Simulation summary

TlAlP₂ in R3m, #160 / PBE+D4 / lowest optical phonon at the zone centre (negative if imaginary): 61.24 cm⁻¹
Si₇C₄Ge₃ in Imm2, #44, -2.4% biaxial strain in the (001) plane / GGA-PBEsol / longest distance from C to its first shell of neighbours: 1.927 Å / strain normal to the (001) plane: 2.247 %
Co₂PBi in P6̄m2, #187 / DFT-LDA / density of states within about 0.2 eV of the Fermi level: 0.465 states/eV per atom / mean Fermi velocity: 4.518 10⁵ m/s
niobium iron antimonide half-Heusler / WC / lowest optical phonon at the zone centre (negative if imaginary): 210.8 cm⁻¹
wurtzite gallium(III) phosphide in P6₃mc, #186, -2% biaxial strain in the (10-10) plane / GFN1-xTB (tight binding) / volume: 21.9 Å³/atom; vs experiment: unstrained GaP (F-43m): volume 20.24 Å³/atom (diffraction)
W₃Al₅ in P4/mmm, #123 / GGA-PBE / volume: 15.4 Å³/atom
SrSbSe₂F in P4/nmm, #129, -2.4% biaxial strain in the (001) plane / PBE+D3(BJ) / volume: 23.1 Å³/atom
Sn₂GeSi in P3m1, #156, at 4.5 GPa / PBEsol0 / calculated band gap: 1.04 eV
ZrTi₃N₄ in Pm3̄m, #221, +1% uniaxial strain along [001] / MACE-MPA-0 (machine-learned potential) / energy relative to the unstrained cell: 1.374 meV/atom / uniaxial stress, positive in tension: 4.142 GPa
InGaNSb in R3m, #160, +0.8% biaxial strain in the (0001) plane / MACE-MPA-0 (machine-learned potential) / energy relative to the unstrained cell: 0.798 meV/atom / mean in-plane stress, positive in tension: 0.724 GPa
Bi₃SbTe₆ in R3m, #160, -1.5% biaxial strain in the (0001) plane, other dimensions held / r2SCAN+D3(BJ) / mean distance to the nearest neighbour: 3.061 Å / shortest distance from Te to its first shell of neighbours: 2.995 Å / longest distance from Te to its first shell of neighbours: 3.230 Å
LaScBr₄Cl₂ in Pm, #6, -1.5% uniaxial strain along [001] / PW91 (remark: doubtful: the cell may not be fully relaxed) / calculated smallest direct gap: 2.390 eV